Computed values

In2PAs (Pmn21) by PBE → volume per atom 27.8 Å³/atom
Ge2N2O (Cmc21), +1.5% biaxial strain in the (001) plane by PW91 (remark: doubtful) → hole effective mass (harmonic mean over directions) 1.619 m_0
NbWSi4 (Cmmm) by r²SCAN → volume per atom 14.0 Å³/atom
ordered SnS1.5Se0.5 (No. 156), -2.4% biaxial strain parallel to (0001) by PBE+D3(BJ) → ε_zz (z normal to the (0001) plane) 1.798 %
HfTi3O8 (C2/m), +2.25% shear strain between [100] and [010] by B3LYP → calculated minimum direct energy gap 3.705 eV
TiSiO4 (P-3m1), on the lattice of GeSiO4 by r²SCAN → hole effective mass (harmonic mean over directions) 1.166 m_0
ordered Hf0.25Zr0.75O2 (No. 38) by PBEsol → longest Hf–neighbour distance in the first coordination sphere 2.063 angstrom
Ba2Bi2O5 (No. 14), -1.2% biaxial strain parallel to (001) by CHGNet 0.3.0 (machine-learned potential) → energy relative to the unstrained structure 1.213 meV per atom, average in-plane normal stress (+ tensile, − compressive) -0.812 GPa
RbKH4N2 (No. 6), +0.75% uniaxial strain parallel to [100] by PET-OMAD-S (machine-learned potential) → volume per atom 13.9 Å³/atom
orthorhombic perovskite SrZrO3 (No. 62) by MS2 → calculated minimum direct energy gap 4.172 eV
Ge2BiSbTe5 (No. 1), P1 ordering, 56% unlike pairs by r²SCAN (remark: doubtful: it includes the strain energy of another functional's geometry) → total energy with respect to the Cm-ordered phase -5.411 meV per atom
Cd6Te5Se (No. 157) by PBEsol → calculated minimum direct energy gap 0.416 eV
Nb3VC2 (No. 156) by MACE-MPA-0 (machine-learned potential) → lowest zone-centre optic mode frequency (negative when imaginary) 63.40 1/cm
GeSb2STe3, free-standing 2D crystal, uniaxial Δa/a_0 = +1.6%, with a the shortest lattice vector by PBEsol (remark: doubtful) → electron affinity (EA) 4.38 eV
ordered WSe1.75Te0.25 (No. 156) by HSE06@PBE → calculated band-gap energy 1.10 eV
ordered Ge0.75Si0.25 (No. 156) by r²SCAN (remark: without LO-TO splitting) → highest Γ-point phonon frequency 407 1/cm
ordered Cd0.5Hg0.5Te (No. 187), under 1 GPa by PBE → a 4.902 angstrom, crystallographic density D_x 6.842 g/cm3, mean distance to the closest neighbouring atom 2.830 angstrom, relative change in volume ΔV/V_0 -4.047 %
Pb2SnHfO6 (No. 123) by MACE-MPA-0 (machine-learned potential) → C44 70.69 GPa
delta-WN, -1.5% biaxial strain parallel to (0001) by PBE → volume per atom 10.1 Å³/atom; vs measured: unstrained WN (P-6m2): volume = 10.23 Å³/atom (diffraction)
BiRuO3 (No. 161) by MACE-MPA-0 (machine-learned potential) → Voigt–Reuss–Hill shear modulus 36.32 GPa, Young's modulus (Voigt–Reuss–Hill average) 99.23 GPa, C11 211.4 GPa, C12 155.1 GPa, C13 92.65 GPa, C33 116.0 GPa
AgInAsI (R3m) by LDA (remark: doubtful: the gap is so narrow that the bands may be crossed or inverted) → calculated minimum direct energy gap 0.015 eV
alpha-CsCl (Pm-3m), +1.5% biaxial strain in the (110) plane by PET-OMAD-S+D3(BJ) (machine-learned potential) → volume per atom 32.2 Å³/atom; vs measured: unstrained CsCl (Pm-3m): volume = 35.04 Å³/atom (diffraction)
SnGeSb4Te8, free-standing 2D crystal, uniaxial ΔL/L_0 = -1.6% along the in-plane direction orthogonal to a shortest lattice vector by HSE06 (remark: doubtful) → electron affinity (EA) 4.91 eV
Ti4Nb2CN (No. 164) by r²SCAN → ΔE_f -0.74 eV atom⁻¹
ordered W0.5Mo0.5Se2 (No. 187), -1.6% biaxial strain parallel to (0001) by PBE+D3(BJ) → hole effective mass (harmonic mean over directions) 1.006 m_0, energy relative to the unstrained structure 7.645 meV per atom, average in-plane normal stress (+ tensile, − compressive) -3.865 GPa
Bi2TaPO8 (No. 8) by PBEsol (remark: doubtful: it includes the strain energy of another functional's geometry) → ΔE_f -1.97 eV atom⁻¹
Al3CoN (R3m) by PET-OMat-S (machine-learned potential) → C11 135.7 GPa, C12 138.3 GPa, C13 80.34 GPa, C33 246.8 GPa, C44 22.67 GPa
ordered Hf0.5Zr0.5N (No. 12) by PET-OMat-S (machine-learned potential) → Voigt–Reuss–Hill shear modulus 140.2 GPa, Young's modulus (Voigt–Reuss–Hill average) 351.2 GPa, Poisson's ratio from the Hill-averaged bulk and shear moduli 0.252, polycrystalline longitudinal sound velocity 6.395 km/s, polycrystalline shear wave velocity 3.680 km/s, θ_D from elastic constants 532.4 K
Mg3Na2P2S (P4/mmm) by SevenNet-0 (machine-learned potential) → volume per atom 19.3 Å³/atom
orthorhombic PVO4 (No. 63) by WC (remark: not the ground state) → largest on-site spin moment 1.502 μ_B; vs measured: ordered moment = 0.8 μB (for V, 2 K, neutron powder diffraction)
Cu2PbNP (P4/mmm) by PET-OMat-S (machine-learned potential) → C44 0.69 GPa
Cs2SnGeCl6 (No. 123) by WC (remark: doubtful: it includes the strain energy of another functional's geometry) → ΔE_f -1.59 eV atom⁻¹